Computed values

Formula  Space group  Case  Method  Remark  Result  measured
Ba5Ga5Sn  P-6m2  +3.6% biaxial strain in the (0001) plane, other dimensions held  DFT-PBEsol  -  computed band gap 0.0 eV  -
Hg3Zn4Te7 (mercury zinc telluride)  R3m  -  Stillinger-Weber (force field)  -  atomic volume 31 Å³ per atom  -
VSiO2  R-3m  -  PBEsol+DMFT  -  largest screened d-shell local moment in the paramagnetic phase 0.809 Bohr magnetons; maximum equal-time d-shell moment 1.888 Bohr magnetons; ratio of the quasiparticle effective mass to the band mass 2.006  -
La4RhLi3  Pmm2  on the lattice of La4RhCu3  DFT-PBEsol  -  average nearest-neighbour interatomic distance 2.712 angstrom; average Li-site bond length (first coordination sphere) 2.821 angstrom  -
InGa2B3As6  P3m1  -  DFT-PBEsol  -  E_form 0.1 eV per atom  -
intermetallic CoNi2Ga  P4/mmm  -  DFT-PBEsol  -  crystallographic density D_x 9.271 g/cm^3; average nearest-neighbour interatomic distance 2.484 angstrom; length of lattice vector a 3.513 angstrom; c-axis length 3.570 angstrom; Ga-site bond length averaged over the 12 nearest neighbours 2.498 angstrom  -
Cs3H2F  Immm  -  DFT-PBEsol  doubtful  conduction-band effective mass 0.77 mₑ  -
V2WC2 (vanadium tungsten carbide)  Cmc2_1  -  DFT-PBEsol  -  index of refraction at 589 nm 3.070; index of refraction at 193 nm 2.314  -
intermetallic Ni5Mn3  I4/mmm  -  MS-B86bl  -  N(E) within ~0.2 eV of E_F 0.799 states/eV per atom; degree of spin polarisation around E_F -65.98 %; largest on-site spin moment 3.655 Bohr magnetons  -
MgHgZn2TeSe3  Cm  -3% (001) biaxial strain  hybrid DFT (HSE06)  -  computed band gap 1.7 eV  -
intermetallic HfCo4Al5  P4/mmm  -  MACE-MPA-0 (machine-learned potential)  without LO-TO splitting  ω_max(Γ) 369 cm⁻¹  -
intermetallic PtRu5Al6  Cmmm  -  DFT (r2SCAN)  -  crystallographic density D_x 8.942 g/cm^3; average nearest-neighbour interatomic distance 2.564 angstrom; length of lattice vector a 4.222 angstrom; lattice constant b 12.66 angstrom; c-axis length 5.990 angstrom; Ru-site bond length averaged over the 8 nearest neighbours 2.582 angstrom  -
In3Al5N7P  P3m1  -  DFT-PBEsol  -  atomic volume 13 Å³ per atom  -
AgCuZn4  C2/m  -1.5% biaxial strain in the (100) plane  DFT (r2SCAN)  -  atomic volume 14 Å³ per atom  -
C4H12Br4FeAs  F-43m  +4.5% shear, axes [001] and [110]  TASK  -  computed band gap 2.3 eV  -
CaLaSe2 (calcium lanthanum selenide)  P4/mmm  -1.5% (001) biaxial strain  HSEsol+SOC  -  atomic volume 26 Å³ per atom  -
GeH3BCl5NSi  P2_1/m  P = 2 GPa  HSE06+D3  -  computed band gap 6.1 eV  -
Mo2O2ICl7  P1  +0.75% biaxial strain in the (100) plane  r²SCAN+rVV10  -  strain energy per atom 0.198 meV atom⁻¹; average in-plane normal stress (+ tensile, − compressive) 0.314 GPa  -
Ca2LiIn3Al4  P-4m2  -  mBEEF  doubtful  N(E) within ~0.2 eV of E_F 0.220 states/eV per atom  -
intermetallic CrMn2Co  Fm-3m  +0.8% (110) biaxial strain  DFT-PBEsol  doubtful  crystallographic density D_x 8.122 g/cm^3; average nearest-neighbour interatomic distance 2.436 angstrom; shortest bond length from Mn to its first coordination sphere 2.435 angstrom; maximum first-shell bond length around manganese 2.460 angstrom; (110) out-of-plane strain -0.511 %  -
PbHg3TeSe3  Cm  -  DFT (r2SCAN)  -  conduction-band effective mass 0.19 mₑ  -
intermetallic Pt10CdIn  Cmmm  -0.8% (001) biaxial strain  DFT (r2SCAN)  -  atomic volume 16 Å³ per atom  -
intermetallic Fe14CoPt  I4/mmm  -  EAM (force field)  -  Voigt–Reuss–Hill shear modulus 82.93 GPa; polycrystalline Young's modulus (Hill) 216.7 GPa; C11 246.7 GPa; C12 156.9 GPa; C13 156.3 GPa; C33 245.7 GPa  -
CuGeO3  P2_1/c  -  PBEsol+DMFT  -  computed band gap 3.1 eV  CuGeO3 (Pmma): optical gap 3.5 eV (roughly, at an unstated temperature, from the absorption edge)